Computed values

Task: estimate the r²SCAN result for Ru9Rh6PdAu8 [P-62m].
Answer: calculated density 14.87 g/cm3, ΔE vs. competing phases 60 meV per atom, crystal binding energy relative to isolated atoms 4.99 eV per atom and electronic DOS g(EF) 0.87 per eV per atom

Task: estimate the r²SCAN result for NaTiSe4 [P21/c].
Answer: atomic volume 25 Å³/atom
When it is measured, the volume is 23.86 Å³/atom (diffraction).

Task: estimate the HSE result for Y6N5F [C2/m].
Answer: calculated electronic band gap 0.0 eV

Q: What does r2SCAN+rVV10 give for K2TiO3 [Cmcm]?
A: The atomic volume is 16 Å³/atom.

Task: estimate the r²SCAN result for Ag14Sb12O37 [P3].
Answer: atomic volume 14 Å³/atom

Task: estimate the r²SCAN result for V5O9 [C2/c].
Answer: atomic volume 10 Å³/atom
In the lab, V5O9 (P-1) shows a volume of 10.09 Å³/atom (diffraction).

Q: What does r²SCAN give for Pd2InAl [P63/mmc]?
A: The bulk modulus B is 135 GPa.

Task: estimate the r²SCAN result for Mg6IrV11O36 [Cm] (remark: the magnetic order is undecided).
Answer: maximum local magnetic moment 0.67 μB, magnetization 0.04 T and energy gain of the FM state over the most stable alternative spin configuration 0.0 meV per magnetic atom

Task: estimate the r2SCAN+D4 result for W3MoZn4Al8 [P21/m].
Answer: magnetic moment 0.0 Bohr magnetons per atom

Q: What does r2SCAN+rVV10 give for Sr3TeSe2 [P-3m1]?
A: The calculated density is 4.67 g/cm3, the ΔE vs. competing phases is 15 meV per atom and the crystal binding energy relative to isolated atoms is 4.55 eV per atom.

Q: What does r2SCAN+rVV10 give for MnMo17S36 [Amm2]?
A: The calculated electronic band gap is 0.3 eV.

Task: estimate the r2SCAN+U result for CrVO3 [R32].
Answer: ΔHf -2.4 eV per atom